Computed values

wurtzite InSb (space group P63mc), -4.5% biaxial strain in the (0001) plane by PET-OMAD-S (machine-learned potential) (remark: without LO-TO splitting) -> highest-frequency Γ mode without LO–TO splitting 187 cm^-1; vs measured: unstrained InSb (zinc blende, F-43m): highest zone-centre phonon = 180 cm⁻¹ (Raman spectroscopy)
LaYO$_4$ (space group P1), +1.5% biaxial strain in the (010) plane by PBEsol (remark: without LO-TO splitting) -> highest-frequency Γ mode without LO–TO splitting 849 cm^-1